Compound & Space group & observed & Method & Remark & Net magnetic moment [μB per atom] \\
\hline
GeLiSSe & No. 14 & - & r2SCAN+D4 & - & 0.00 \\
Al$_{16}$Hf$_{16}$MgNi$_{31}$ & No. 217 & - & r2SCAN & - & 0.00 \\
H$_2$N$_3$Th$_2$ & No. 166 & - & r2SCAN+D4 & - & 0.00 \\
Ga$_4$In$_3$N$_8$Tl & No. 81 & - & r2SCAN & - & 0.00 \\
B$_3$CoNi$_2$ & No. 63 & - & r2SCAN & - & 0.00 \\
Fe$_8$Sc$_3$Ta & No. 115 & - & r2SCAN & - & 1.17 \\
F$_8$NiTi & No. 59 & - & r2SCAN+rVV10 & - & 0.00 \\
Cu$_3$Gd$_{11}$O$_{24}$SrZr & No. 1 & - & HSE06 & the magnetic order is undecided & 0.17 \\
NaO$_4$ScSn & No. 14 & - & r2SCAN & - & 0.00 \\
Cs$_2$CuNbOTe$_3$ & No. 14 & - & r2SCAN & - & 0.00 \\
Bi$_2$Hf$_2$NaRu & No. 123 & - & r2SCAN & - & 0.00 \\
C$_3$Pb$_2$TaZr$_3$ & No. 156 & - & r2SCAN & - & 0.00 \\
Ti9N7 & C2/m & - & r2SCAN & - & 0.00 \\
NbSi$_4$Zr$_4$ & No. 62 & - & r2SCAN & - & 0.00 \\
C$_2$Cd$_3$O$_6$ & No. 2 & - & r2SCAN & - & 0.00 \\
Bi$_4$Cu$_4$O$_4$S$_5$ & No. 139 & - & r2SCAN+rVV10 & - & 0.00 \\
MgN$_2$Re & No. 194 & - & r2SCAN & - & 0.00 \\
Ba$_4$O$_7$ & No. 99 & - & HSE06 & - & 0.00 \\
Ca12TcIr11 & P-31m & - & r2SCAN & the magnetic order is undecided & 0.00 \\
Gd2Mo2O7 & Fd-3m & saturation moment per atom = 1.436 μB (cubic pyrochlore, powder, 2.5 K, magnetisation) & r2SCAN & the magnetic order is undecided & 1.64 \\
O$_3$RhY & No. 148 & - & r2SCAN & - & 0.00 \\
Al$_4$GeIrScSi & No. 160 & - & r2SCAN & - & 0.00 \\
Y4V3SiO16 & C222 & - & r2SCAN+U & the magnetic order is undecided & 0.04 \\
B$_3$Ru$_4$ & No. 186 & - & r2SCAN & - & 0.00 \\